Simulation summary

| crystal | space group | case | functional | remark | result | lab value |
|---|---|---|---|---|---|---|
| Mn4Ni3Pd | No. 229 | same cell size and shape as Mn4Zn3Pd | WC | - | near-Fermi-level density of states (DOS, window half-width ≈ 0.4 eV) 0.734 states/eV per atom; largest on-site spin moment 3.670 μB | - |
| GaAlN2 | P3m1 | - | r2SCAN | - | hole effective mass (harmonic mean over directions) 0.697 mₑ | - |
| rutile titanium dioxide | - | - | PBEsol | doubtful: it includes the strain energy of another functional's geometry | formation energy -3.13 eV atom⁻¹ | formation enthalpy -943.9 kJ/mol (298 K, CODATA review of thermochemical data) |
| ScI2 | Fm-3m | - | PET-OMat-S (machine-learned potential) | - | formation energy -0.91 eV atom⁻¹ | - |
| MgGeO3 | I4/mcm | at 7.5 GPa | LDA | - | electron effective mass m* 0.33 mₑ | - |
| manganese selenide | No. 26 | -2% [100] uniaxial strain | LDA | - | first-shell Se bond distance (max.) 2.412 Å; average transverse strain 0.721 % | - |
| HfNi2O6Ti | No. 146 | +1.6% (0001) biaxial strain | PET-OMat-S (machine-learned potential) | - | E_strained − E_unstrained 6.414 meV per atom; mean biaxial stress (tension positive) 5.891 GPa | - |
| Cu2InScO4 | C2/m | - | PBEsol | - | volume per atom 13.1 Å³ per atom | - |